DFT-r2SCAN predicts that V4Pt5Pd (P4/mmm, tetragonal) has a unit cell dimension a of 2.698 Å, a lattice parameter c of 19.52 Å, a crystallographic density D_x of 15.03 g/cm3 and an avg. NN distance r_NN of 2.678 Å.
DFT-r2SCAN gives CaCo2Sn2 (I4/mmm, tetragonal) a unit cell dimension a of 4.203 Å, a lattice parameter c of 11.16 Å, a crystallographic density D_x of 6.657 g/cm3 and an avg. NN distance r_NN of 2.647 Å.
DFT-r2SCAN gives MgTiCdGa (Pmmm, orthorhombic) a unit cell dimension a of 3.980 Å, a cell parameter along the b axis of 4.091 Å, a lattice parameter c of 4.353 Å, a crystallographic density D_x of 5.959 g/cm3, an avg. NN distance r_NN of 2.854 Å and a shortest center-to-vertex distance in the Ti coordination polyhedron of 2.854 Å.
DFT-r2SCAN gives Ni3Ga (I4/mmm, tetragonal) a unit cell dimension a of 3.642 Å, a lattice parameter c of 6.669 Å, a crystallographic density D_x of 9.229 g/cm3, an avg. NN distance r_NN of 2.469 Å, a shortest center-to-vertex distance in the Ga coordination polyhedron of 2.469 Å and a d_max from Ga to its first coordination shell of 2.575 Å.
DFT-r2SCAN gives Pd8TeSe (C2) a unit cell dimension a of 9.792 Å, a cell parameter along the b axis of 4.911 Å, a lattice parameter c of 8.102 Å, a crystallographic density D_x of 10.93 g/cm3, an avg. NN distance r_NN of 2.575 Å and a β (conventional cell) of 124.4 degrees.
DFT-r2SCAN predicts that Co5Al6 (Immm) (+1.6% uniaxial strain along [100]) has a unit cell dimension a of 4.066 Å, a cell parameter along the b axis of 5.542 Å, a lattice parameter c of 11.96 Å, a crystallographic density D_x of 5.625 g/cm3, an avg. NN distance r_NN of 2.423 Å and a shortest center-to-vertex distance in the Al coordination polyhedron of 2.419 Å.
DFT-HSE06 predicts that NaCdI3 (R-3, rhombohedral) has a unit cell dimension a of 7.717 Å, a lattice parameter c of 21.64 Å, a crystallographic density D_x of 4.608 g/cm3, an avg. NN distance r_NN of 3.024 Å, a shortest center-to-vertex distance in the Cd coordination polyhedron of 2.988 Å and a d_max from Cd to its first coordination shell of 3.039 Å.
DFT-r2SCAN predicts that Pt7Pd (Fm-3m, cubic) (at a pressure of 12 GPa) has a unit cell dimension a of 7.768 Å, a crystallographic density D_x of 20.86 g/cm3, an avg. NN distance r_NN of 2.747 Å, a shortest center-to-vertex distance in the Pd coordination polyhedron of 2.747 Å, a d_max from Pd to its first coordination shell of 2.747 Å and a ΔV/V of -4.008 %.
DFT-r2SCAN predicts that Nb2MoAl12 (Cm, monoclinic) ([010] axis strained uniaxially by +0.5%) has a unit cell dimension a of 5.307 Å, a cell parameter along the b axis of 18.03 Å, a lattice parameter c of 5.254 Å, a crystallographic density D_x of 4.057 g/cm3, an avg. NN distance r_NN of 2.649 Å and a shortest center-to-vertex distance in the Mo coordination polyhedron of 2.587 Å.
In experiments on MnPd (P4/mmm) at ambient pressure, a = 2.877, c = 3.585 Å (diffraction). DFT-PBEsol gives MnPd (P4/mmm, tetragonal) (at a pressure of 3 GPa) (remark: not the ground state) a unit cell dimension a of 2.879 Å, a crystallographic density D_x of 9.465 g/cm3, an avg. NN distance r_NN of 2.657 Å, a shortest center-to-vertex distance in the Mn coordination polyhedron of 2.657 Å and a ΔV/V of -1.823 %.
DFT-PBEsol gives Fe3PtNi2 (Pmma, orthorhombic) a unit cell dimension a of 3.635 Å, a cell parameter along the b axis of 3.625 Å, a lattice parameter c of 10.65 Å, a crystallographic density D_x of 11.36 g/cm3 and an avg. NN distance r_NN of 2.498 Å.
DFT-HSE06 gives PbSi4O9 (C2) a unit cell dimension a of 7.057 Å, a cell parameter along the b axis of 11.11 Å, a lattice parameter c of 4.355 Å, a crystallographic density D_x of 4.939 g/cm3, an avg. NN distance r_NN of 1.690 Å and a β (conventional cell) of 114.1 degrees.
DFT-r2SCAN predicts that TaMo3Ru10Co2 (I4/mmm) (at 7.5 GPa) has a unit cell dimension a of 5.354 Å, a lattice parameter c of 15.00 Å, a crystallographic density D_x of 12.34 g/cm3, an avg. NN distance r_NN of 2.624 Å, a shortest center-to-vertex distance in the Ru coordination polyhedron of 2.604 Å and a d_max from Ru to its first coordination shell of 2.731 Å.
DFT-r2SCAN predicts that BaCdPt (P4/nmm, tetragonal) ((001)-plane biaxial strain: +1.2%) has a unit cell dimension a of 4.580 Å, a lattice parameter c of 7.891 Å, a crystallographic density D_x of 8.927 g/cm3, an avg. NN distance r_NN of 3.039 Å, a shortest center-to-vertex distance in the Pt coordination polyhedron of 2.867 Å and a d_max from Pt to its first coordination shell of 2.867 Å.
DFT-r2SCAN predicts that MgCdSc3Ag (I4/mmm, tetragonal) ((110)-plane biaxial strain: -1%) has a unit cell dimension a of 4.915 Å, a lattice parameter c of 21.16 Å, a crystallographic density D_x of 4.931 g/cm3, an avg. NN distance r_NN of 2.997 Å, a shortest center-to-vertex distance in the Sc coordination polyhedron of 2.959 Å and a d_max from Sc to its first coordination shell of 3.644 Å.
DFT-r2SCAN predicts that CoAl2 (I4/mmm, tetragonal) has a unit cell dimension a of 3.007 Å, a lattice parameter c of 8.318 Å, a crystallographic density D_x of 4.987 g/cm3 and an avg. NN distance r_NN of 2.479 Å.
DFT-r2SCAN predicts that RbIrSbO6 (P312, trigonal) has a unit cell dimension a of 5.268 Å, a lattice parameter c of 6.341 Å, a crystallographic density D_x of 5.399 g/cm3, an avg. NN distance r_NN of 2.057 Å, a shortest center-to-vertex distance in the Sb coordination polyhedron of 2.005 Å and a d_max from Sb to its first coordination shell of 2.005 Å.
DFT-PBEsol predicts that Fe2RuNi2Cu (C2, monoclinic) (parallel spins) has a unit cell dimension a of 4.346 Å, a cell parameter along the b axis of 7.528 Å, a lattice parameter c of 4.367 Å, a crystallographic density D_x of 9.709 g/cm3 and an avg. NN distance r_NN of 2.485 Å.
DFT-HSE06 predicts that NaLaZr2O6 (R3, rhombohedral) ([1-100] axis strained uniaxially by -0.75%) has a unit cell dimension a of 5.707 Å, a lattice parameter c of 14.28 Å, a crystallographic density D_x of 5.418 g/cm3, an avg. NN distance r_NN of 2.128 Å, a shortest center-to-vertex distance in the Zr coordination polyhedron of 2.043 Å and a d_max from Zr to its first coordination shell of 2.153 Å.
DFT-r2SCAN gives Sc3Pt2Ga (Immm, orthorhombic) ((010)-plane biaxial strain: -1%) a unit cell dimension a of 3.517 Å, a cell parameter along the b axis of 4.375 Å, a lattice parameter c of 14.53 Å, a crystallographic density D_x of 8.835 g/cm3, an avg. NN distance r_NN of 2.704 Å and a shortest center-to-vertex distance in the Ga coordination polyhedron of 2.807 Å.
Experiment gives unstrained TiCu2Al (Fm-3m) a = 6.024 Å (diffraction). DFT-r2SCAN gives TiCu2Al (Fm-3m) (-2.4% biaxial strain in the (111) plane) a unit cell dimension a of 5.917 Å, a crystallographic density D_x of 6.482 g/cm3, an avg. NN distance r_NN of 2.536 Å, a shortest center-to-vertex distance in the Ti coordination polyhedron of 2.548 Å, a d_max from Ti to its first coordination shell of 2.605 Å and a strain perpendicular to the (111) plane of 1.421 %.
DFT-PBEsol predicts that FeCo2Ge (P4/mmm, tetragonal) ((001)-plane biaxial strain: -1.6%) has a unit cell dimension a of 3.867 Å, a lattice parameter c of 3.005 Å, a crystallographic density D_x of 9.100 g/cm3, an avg. NN distance r_NN of 2.449 Å, a shortest center-to-vertex distance in the Ge coordination polyhedron of 2.449 Å and a d_max from Ge to its first coordination shell of 2.449 Å.
DFT-r2SCAN predicts that Mg3Y4Co2 (P2/m, monoclinic) ([100] axis strained uniaxially by +1.5%) has a unit cell dimension a of 7.642 Å, a cell parameter along the b axis of 3.677 Å, a lattice parameter c of 8.211 Å, a crystallographic density D_x of 4.198 g/cm3, an avg. NN distance r_NN of 2.769 Å and a shortest center-to-vertex distance in the Y coordination polyhedron of 2.674 Å.
As measured, unstrained ZnTiO3 (R-3) has a = 5.078, c = 13.924 Å (single crystal, single-crystal X-ray diffraction). As measured, unstrained ZnTiO3 (R-3) has a density of 5.16 g/cm³. DFT-HSE06 gives ilmenite-type ZnTiO3 (R-3) (-1% uniaxial strain along [0001]) a unit cell dimension a of 5.084 Å, a lattice parameter c of 13.79 Å, a crystallographic density D_x of 5.203 g/cm3, an avg. NN distance r_NN of 1.900 Å, a shortest center-to-vertex distance in the O coordination polyhedron of 1.868 Å and a d_max from O to its first coordination shell of 2.238 Å.